DFT results

Sr2CuFeO4 (Fmmm) was studied in PBE, where its largest atom-resolved magnetic moment equals 2.31 Bohr magnetons, its μ_0M_s equals 0.00 T and its E(lowest non-FM order) − E(FM) equals -5 meV per magnetic atom. CrMnB8 (chromium manganese boride) (P2/m) was studied in r²SCAN, where its largest atom-resolved magnetic moment equals 0.73 Bohr magnetons, its μ_0M_s equals 0.13 T, its modulus of the electron spin polarization P(E_F) equals 9 % and its E(lowest non-FM order) − E(FM) equals 2 meV per magnetic atom. Within LDA, Zn(OH)2·2H2O (C2) (compare: mixture) is found to have a LDA equilibrium volume of 7.33 Å3/atom and a formation energy in the local density approximation of -1.341 eV per atom. Experimentally, PbCsBr2Cl (alloy, Pnma) has a band gap of 2.59 eV. PbCsBr2Cl (Pnma) was studied in HSE06, where its calculated direct band gap equals 2.77 eV.